{"compound": "orthorhombic vanadium niobium tantalum carbide (V2NbTa2C5)", "space_group": "Immm, orthorhombic", "system": "+2.4% uniaxial strain along [010]", "method": "MACE-MPA-0 (machine-learned potential)", "volume [Å³ per atom]": 10.6}
{"compound": "cubic tin zirconium oxide (SnZrO3)", "space_group": "Pm-3m, cubic", "system": "started as Pmmm", "method": "SevenNet-l3i5 (machine-learned potential)", "energy of formation [eV per atom]": -2.26}
{"compound": "CuO", "space_group": "Fm-3m", "method": "MACE-MPA-0 (machine-learned potential)", "elastic constant C11 [GPa]": 170.7, "elastic constant C12 [GPa]": 173.7, "elastic constant C44 [GPa]": 48.45}
{"compound": "trigonal W-Co-Al compound WCoAl", "space_group": "P3112, trigonal", "method": "EAM (force field)", "volume [Å³ per atom]": 15.1}
{"compound": "monoclinic hafnium zirconium titanium oxide (Hf2ZrTiO8)", "space_group": "P2/m, monoclinic", "system": "+1.5% uniaxial strain along [001]", "method": "PBEsol", "volume [Å³ per atom]": 12.0}
{"compound": "monoclinic lanthanum tantalum iron silicide (LaTaFe4Si4)", "space_group": "C2/m, monoclinic", "method": "SevenNet-0 (machine-learned potential)", "remark": "without LO-TO splitting", "top optical phonon [cm⁻¹]": 473}
{"compound": "trigonal cesium lithium sulfide (CsLi3S2)", "space_group": "P-3m1, trigonal", "method": "PET-OMAD-S (machine-learned potential)", "lowest optical phonon at the zone centre (negative if imaginary) [cm⁻¹]": -63.80}
{"compound": "monoclinic gallium vanadium nitride (Ga3V3N8)", "space_group": "Pm, monoclinic", "system": "+3% uniaxial strain along [001]", "method": "r²SCAN", "theoretical band gap [eV]": 0.84}
{"compound": "monoclinic Ta-Co-Ag compound Ta4Co7Ag", "space_group": "C2/m, monoclinic", "method": "EAM (force field)", "shear modulus (Hill average) [GPa]": 63.85, "Young's modulus (Hill average) [GPa]": 171.7, "Poisson's ratio (Hill average)": 0.345, "longitudinal speed of sound in a polycrystal [km/s]": 4.628, "transverse speed of sound in a polycrystal [km/s]": 2.254, "elastic Debye temperature [K]": 315.1}
{"compound": "orthorhombic aluminum scandium nitride (Al2Sc3N5)", "space_group": "Immm, orthorhombic", "method": "PBEsol", "volume [Å³ per atom]": 10.1}
{"compound": "hexagonal cobalt monosilicide (CoSi)", "space_group": "P63/mmc, hexagonal", "method": "revPBE", "volume [Å³ per atom]": 15.1}
{"compound": "orthorhombic GeSiO4", "space_group": "Cmmm, orthorhombic", "system": "+0.75% biaxial strain in the (001) plane", "method": "rigid-ion Morse (force field)", "energy relative to the unstrained cell [meV/atom]": 1.414, "mean in-plane stress, positive in tension [GPa]": 3.351}
{"compound": "InAl2N3", "space_group": "Cmc21", "method": "r²SCAN+rVV10", "mean electron mass [electron masses]": 0.26}
{"compound": "tetragonal lithium indium aluminum selenide (Li2InAlSe4)", "space_group": "I-4, tetragonal", "method": "PBEsol", "volume [Å³ per atom]": 24.4}
{"compound": "K2NaGaP2", "space_group": "Ibam", "system": "+1.5% uniaxial strain along [010]", "method": "HSE06@PBE", "theoretical smallest direct gap [eV]": 1.955}
{"compound": "Zr3Mo4CrN8", "space_group": "P3m1", "system": "+1.6% uniaxial strain along [0001]", "method": "PBEsol", "remark": "doubtful", "lattice constant a [Å]": 2.896, "lattice constant c [Å]": 23.01, "density [g/cm³]": 8.163, "mean distance to the nearest neighbour [Å]": 2.173, "shortest distance from Mo to its first shell of neighbours [Å]": 2.155, "longest distance from Mo to its first shell of neighbours [Å]": 2.208}
{"compound": "trigonal WMoS3Te", "space_group": "P3m1, trigonal", "method": "HSE06@PBE", "theoretical band gap [eV]": 0.86}
{"compound": "rhombohedral LiCoOSe", "space_group": "R3m, rhombohedral", "system": "at 4.5 GPa", "method": "PBEsol", "mean electron mass [electron masses]": 1.80}
{"compound": "fergusonite YNbO4", "space_group": "C2/c", "system": "+1.5% uniaxial strain along [001]", "method": "vdW-DF", "remark": "doubtful: this method may have relaxed the cell to another structure than the given one", "hole mass (harmonic mean over directions) [m_e]": 2.034, "energy relative to the unstrained cell [meV/atom]": 0.010, "uniaxial stress, positive in tension [GPa]": -0.021}
{"compound": "rhombohedral Au-Fe compound AuFe", "space_group": "R-3m, rhombohedral", "method": "LDA", "density of states within about 0.2 eV of the Fermi level [states/eV per atom]": 0.909, "mean Fermi velocity [10⁵ m/s]": 3.734, "spin polarisation near the Fermi level [%]": -68.98, "largest spin moment on one atom [μB]": 2.769, "measured": "AuFe (P4/mmm): ordered moment = 2.5 μB (film, for Fe)"}
{"compound": "trigonal Zn3SeTe2", "space_group": "P3m1, trigonal", "method": "PBEsol+D3", "remark": "without LO-TO splitting", "top optical phonon [cm⁻¹]": 240}
{"compound": "orthorhombic Ir-Co compound IrCo7", "space_group": "Fmmm, orthorhombic", "method": "r²SCAN", "density of states within about 0.2 eV of the Fermi level [states/eV per atom]": 0.767, "spin polarisation near the Fermi level [%]": -66.33, "largest spin moment on one atom [μB]": 1.931}
{"compound": "rutile TiO2", "space_group": "P42/mnm", "system": "+1.5% biaxial strain in the (110) plane", "method": "GFN1-xTB (tight binding)", "energy relative to the unstrained cell [meV/atom]": 4.555, "mean in-plane stress, positive in tension [GPa]": 5.080}
{"compound": "tetragonal lead zirconate (PbZrO3)", "space_group": "I4/m, tetragonal", "method": "PBE", "mean electron mass [electron masses]": 0.42}